Task: estimate the a Pourbaix diagram (r2SCAN, with tabulated energies of ions and oxides) result for Ba₃Al₂Si₂ (Immm, no. 71) (pH: 7).
Answer: thermodynamic driving force for aqueous decomposition at pH 7 and a potential of 0 V 4.31 eV per atom, atomic fraction lost to dissolution or gas evolution at pH 7 and 0 V (excluding O and H) 43 % and Pilling–Bedworth ratio for the O-containing solids formed at pH 7 and 0 V 0.7

Task: estimate the a Pourbaix diagram (r2SCAN, with tabulated energies of ions and oxides) result for Cu₄AgZn₅ (P4/mmm, no. 123) (pH: 7).
Answer: thermodynamic driving force for aqueous decomposition at pH 7 and a potential of 0 V 0.44 eV per atom, atomic fraction lost to dissolution or gas evolution at pH 7 and 0 V (excluding O and H) 50 % and Pilling–Bedworth ratio for the O-containing solids formed at pH 7 and 0 V 0.0